First-principles data

Measurements on unstrained BN (cubic, F-43m) find a band gap of 6.36 eV (indirect). BN (F-43m, no. 216) (+2% biaxial (001) strain at constant perpendicular cell length) was studied in RPBE, where its calculated bandgap equals 4.25 eV. As measured, BAs (F-43m) has a thermal conductivity of 1300 W/(m K) (zincblende, single crystal, 298 K). cubic BAs (F-43m) was studied in PBEsol, where its average lattice thermal conductivity at 300 K equals 1182 W/(m K) and its lattice thermal conductivity (κ$_{xx}$ + κ$_{yy}$ + κ$_{zz}$)/3 at 300 K with one isotope per element equals 1356 W/(m K). RuCu$_2$Al (F-43m, no. 216) was studied in MACE-MPA-0 (machine-learned potential), where its bulk modulus B equals 180 GPa. Within PET-OMAD-S (machine-learned potential), CsCl-type ScAg is found to have a bulk modulus B of 86 GPa. Measurements on BeTe (sphalerite, F-43m) at ambient pressure find a = 5.626 Å (298 K). Measurements on BeTe (zincblende, F-43m) at ambient pressure find a density of 5.09 g/cm³ (calculated (X-ray) density). Within PBEsol, BeTe (F-43m) (at 2 GPa) is found to have an a-axis length of 5.550 Å, a density of 5.307 g cm⁻³, an average nearest-neighbor distance of 2.403 Å, a min. Te–1NN distance of 2.403 Å, a longest Te–X distance (X = first-shell neighbor) of 2.403 Å and a volume change of -3.026 %. Within LDA, ScCo$_2$Si$_2$ (I4/mmm, no. 139) is found to have a volume of 12.9 Å3/atom. B$_2$NP (P-4m2, no. 115) (+4.5% axial strain in the [001] direction) was studied in GW (G₀W₀@LDA), where its calculated bandgap equals 1.73 eV. Within PBEsol, AlB$_2$P$_2$As (I-4m2, no. 119) (+1.5% [001] uniaxial strain, lateral dimensions fixed) is found to have an average nearest-neighbor distance of 2.092 Å, a min. As–1NN distance of 2.106 Å and a longest As–X distance (X = first-shell neighbor) of 2.106 Å. Within PBEsol, AlBP$_2$ (R3m, no. 160) (-2% axial strain in the [11-20] direction) is found to have an a-axis length of 3.501 Å, a cell length c of 17.93 Å, a density of 2.644 g cm⁻³, an average nearest-neighbor distance of 2.069 Å, a min. B–1NN distance of 1.966 Å and a longest B–X distance (X = first-shell neighbor) of 2.121 Å. NiAs-type IrSn was studied in PBE, where its calculated bandgap equals 0.00 eV. InAlN2 (R3m) (+1.6% biaxial strain in the (0001) plane) was studied in PBE, where its effective mass of electrons equals 0.13 m_0. CaPbSe2 (P4/mmm) was studied in PET-OMAD-S (machine-learned potential), where its polycrystalline shear wave velocity equals 2.048 km/s and its elastic Debye temperature θ$_D$ equals 225.9 K. In experiments on ZrB2 (P6/mmm), the volume is 10.18 Å³/atom (diffraction). Within PBE, AlB2-type ZrB$_2$ (P6/mmm, no. 191) is found to have a volume of 10.3 Å3/atom. SrMg$_2$N$_2$ (P-3m1, no. 164) was studied in HSE06, where its calculated minimum vertical band gap equals 2.925 eV. AgCu$_2$In (P-6m2, no. 187) was studied in rev-vdW-DF2, where its density of states within about 0.2 eV of the Fermi energy equals 0.340 states/eV per atom. Measurements on YS (Fm-3m) at ambient pressure find a volume of 20.65 Å³/atom (diffraction). rock-salt YS (Fm-3m) (at 1.5 GPa) was studied in PET-OMAD-S (machine-learned potential), where its volume equals 20.0 Å3/atom.